DFT results

crystal & space group & system & method & remark & atomic volume [Å³/atom] & expt. \\
\hline
Zr2Fe3In3Sn & P63/mcm & - & DFT-PBE & - & 18.9 & - \\
Ba$_{3}$TaPb$_{2}$O$_{9}$ & P4/mmm & - & DFT (r2SCAN) & - & 15.7 & - \\
TaW$_{4}$Ge$_{3}$Si$_{7}$ & Cm & - & DFT-PBEsol & - & 14.0 & - \\
ordered Si$_{0.5}$Ge$_{0.2}$Sn$_{0.3}$ & R3m & under an applied pressure of 3 GPa & DFT (LDA) & - & 22.6 & - \\
wurtzite CdSe & - & - & PW91 & - & 29.5 & volume = 28.05 Å³/atom (diffraction) \\
In$_{2}$Al$_{2}$NAs$_{3}$ & Pm & -2.4% uniaxial deformation along [100] & DFT (LDA) & - & 20.5 & - \\
ordered Cd$_{0.75}$Hg$_{0.25}$Te & P$\bar{4}$3m & - & DFT (LDA) & - & 33.6 & - \\
rocksalt LaS & - & under an applied pressure of 1 GPa & DFT-PBEsol & - & 24.2 & LaS (Fm-3m) at ambient pressure: volume = 25.08 Å³/atom (diffraction) \\
Hf$_{2}$ZrS$_{2}$Se$_{4}$ & Cm & under an applied pressure of 4 GPa & PET-MAD-S 1.6+D3(BJ) (machine-learned potential) & - & 22.1 & - \\
ordered Ta$_{0.25}$Nb$_{0.75}$N & P$\bar{6}$m2 & +1.5% uniaxial deformation along [0001] & DFT-PBEsol & - & 10.7 & - \\
LuLaIr$_{6}$B$_{4}$ & P6/mmm & - & DFT-PBEsol & - & 13.4 & - \\
Ga3Al3As5Sb & Cm & - & MACE-MPA-0+D3(BJ) (machine-learned potential) & - & 23.7 & - \\
Sn2SiGeTe8 & Pmmm & - & DFT (r2SCAN) & - & 32.8 & - \\
TiSiO4 & Imm2 & at 7.5 GPa & PET-MAD-S 1.6 (machine-learned potential) & - & 16.2 & - \\
SnGe$_{2}$Se$_{3}$ & C2/m & - & MACE-MPA-0 (machine-learned potential) & - & 24.2 & - \\
InSb & P4/mmm & - & PET-OMat-S (machine-learned potential) & - & 30.2 & InSb (F-43m): volume = 33.98 Å³/atom (diffraction) \\
MgCu2O3 & Cmc21 & - & AM05 & doubtful & 11.6 & MgCu2O3 (Pmmn): volume = 9.94 Å³/atom (diffraction) \\
ordered W$_{0.5}$Mo$_{0.5}$O$_{3}$ & Fm$\bar{3}$m & -1.2% biaxial strain parallel to (001) & DFT-PBEsol & - & 13.4 & - \\
ordered Sn$_{0.125}$Ge$_{0.125}$Si$_{0.75}$ & P$\bar{4}$2m & +0.75% uniaxial deformation along [110] & PET-OMat-S (machine-learned potential) & - & 22.5 & - \\
zincblende InP & F$\bar{4}$3m & - & DFT-PBEsol & - & 25.3 & volume = 25.41 Å³/atom (diffraction) \\
Al2S3 & Cc & -4.5% biaxial strain in the (001) plane & DFT-PBEsol & - & 19.7 & - \\
ordered AgSn$_{0.5}$Si$_{0.5}$ & Pmn2$_{1}$ & - & PET-MAD-S 1.6 (machine-learned potential) & - & 19.9 & - \\
AlIn$_{2}$Ga$_{3}$As$_{6}$ & Cm & - & DFT-PBEsol & - & 24.4 & - \\
SnGe$_{2}$SiO$_{8}$ & Imm2 & - & DFT (LDA) & - & 9.5 & - \\
Ag$_{3}$Cu$_{2}$NiAl$_{2}$ & Amm2 & - & DFT-PBE & - & 14.8 & - \\
Na$_{2}$CuCl$_{3}$ & P$\bar{3}$m1 & under an applied pressure of 3 GPa & WC & - & 18.4 & - \\
Ag$_{2}$TeO$_{3}$ & C2/m & - & DFT-PBE & - & 20.4 & Ag2TeO3 (P21/c): volume = 15.13 Å³/atom (diffraction) \\
AuAg$_{9}$InSn & P4mm & -2% uniaxial deformation along [001] & DFT-PBEsol & - & 17.5 & - \\
Pb3HfNb2O9 & Cmmm & - & DFT-PBE & - & 14.0 & - \\
BaSrZrSnO6 & P42/mmc & - & MACE-MPA-0 (machine-learned potential) & - & 14.7 & - \\
Cd2SSe & P63mc & - & DFT-PBE & - & 28.1 & - \\
MnFe$_{2}$Pd$_{2}$Ni$_{7}$ & Pmm2 & -1.6% uniaxial deformation along [010] & SevenNet-l3i5 (machine-learned potential) & - & 12.0 & - \\